Compound & Symmetry & Case & observed & Functional & Remark & Result \\
\hline
rock-salt TaC & Fm-3m & -1.6% biaxial strain in the (001) plane & - & r2SCAN & - & density of states within about 0.2 eV of the Fermi level 0.288 states/eV per atom; mean Fermi velocity 10.34 10⁵ m/s; energy relative to the unstrained cell 16.53 meV/atom; mean in-plane stress, positive in tension -15.40 GPa \\
MnFe2Ni & P4/mmm & - & - & MACE-MPA-0 (machine-learned potential) & - & elastic constant C44 129.2 GPa; Poisson's ratio (Hill average) 0.249; longitudinal speed of sound in a polycrystal 5.752 km/s; transverse speed of sound in a polycrystal 3.324 km/s; elastic Debye temperature 490.6 K \\
Ba2Fe2OSe2H2 & I4/mmm & - & - & HSE06 & - & net magnetic moment 0.89 μB/atom \\
NaCaSb & F-43m & - & - & HSE06 & - & mean electron effective mass 0.49 m_e \\
MgZn2O3 & P-3m1 & +1.6% (0001) biaxial strain, out-of-plane dimension fixed & MgZn2O3 (alloy, P63mc): band gap 3.99 eV (film, optical transmission) & WC & - & theoretical smallest direct gap 1.674 eV \\
PdSi2 & C2/m & - & - & MS-B86bl & doubtful: it includes the strain energy of another functional's geometry & formation energy -0.17 eV/atom \\
PbZn3SSe3 & Pmm2 & +1.5% uniaxial strain parallel to [010] & - & HSE06 & - & lattice constant a 4.055 Å; lattice constant b 8.986 Å; lattice constant c 5.627 Å; density 5.444 g/cm³; mean distance to the nearest neighbour 2.505 Å; shortest distance from Zn to its first shell of neighbours 2.401 Å \\
post-perovskite MgGeO3 & Cmcm & +1% biaxial strain in the (001) plane & - & r2SCAN & - & longest distance from Ge to its first shell of neighbours 1.923 Å; strain normal to the (001) plane -0.400 % \\
Pb2GeCl6 & C2/m & cell parameters taken from Pb2GeBr6 & - & rVV10 & - & mean electron effective mass 0.76 m_e \\
NbWSe4 & Pm & - & - & PBEsol+SOC & - & density of states within about 0.2 eV of the Fermi level 0.499 states/eV per atom \\
WCu3 & Fm-3m & -3.6% biaxial strain in the (001) plane & - & EAM (force field) & - & volume 13.1 Å³/atom \\
CsAgAu2Se2 & C2/m & ordering with C2/m symmetry, 33% of pairs unlike & - & r2SCAN & - & formation energy -0.54 eV/atom \\
La2Bi2O4I3Br & I4mm & - & - & GW (G0W0 from HSE06) & - & theoretical band gap 3.28 eV \\
Mg2PdAl & P4/mmm & uniaxial [100] strain of -3.6%, laterally clamped & - & PBEsol & - & density of states within about 0.2 eV of the Fermi level 0.331 states/eV per atom; mean Fermi velocity 9.175 10⁵ m/s; energy relative to the unstrained cell 6.884 meV/atom; uniaxial stress, positive in tension -3.683 GPa \\
SnPt2MoSe8 & P2/m & - & - & r²SCAN+rVV10 & - & density of states within about 0.4 eV of the Fermi level 0.339 states/eV per atom \\
Ta3Fe2Au & P4/mmm & - & - & r2SCAN & doubtful: a missing or small moment may come from starting with too little spin, or none & density of states within about 0.2 eV of the Fermi level 0.771 states/eV per atom \\
Mg4Zr4NiPd7 & Cm & - & - & r2SCAN & - & volume 17.6 Å³/atom \\
AgIn8 & I4/mmm & 6 GPa & - & PBEsol & - & density of states within about 0.2 eV of the Fermi level 0.394 states/eV per atom \\
C4H6N4O3S2 & P-1 & - & - & r²SCAN+D3(BJ) & - & mean electron effective mass 2.93 m_e \\
FeMnNi3 & Cmcm & 10 GPa & - & r2SCAN & - & volume 11.0 Å³/atom \\
Ca3NbN3 & Cmcm & - & - & PET-OMat-S (machine-learned potential) & - & shear modulus (Hill average) 43.39 GPa; Young's modulus (Hill average) 109.7 GPa; Poisson's ratio (Hill average) 0.264; longitudinal speed of sound in a polycrystal 6.223 km/s; transverse speed of sound in a polycrystal 3.523 km/s; elastic Debye temperature 450.9 K \\
Y2Hg2In & P4/mbm & -4.5% biaxial strain in the (100) plane, other dimensions held & - & PBEsol & - & density of states within about 0.2 eV of the Fermi level 0.611 states/eV per atom; energy relative to the unstrained cell 58.15 meV/atom; mean in-plane stress, positive in tension -9.336 GPa \\
CoIr2Ge4 & C2/m & - & - & optPBE-vdW & - & density of states within about 0.2 eV of the Fermi level 0.394 states/eV per atom; spin polarisation near the Fermi level -10.82 %; largest spin moment on one atom 0.435 μB \\
CH4N2S (thiourea) & Pmc21 & 4 GPa & - & HSE06+D3 & - & theoretical smallest direct gap 4.331 eV \\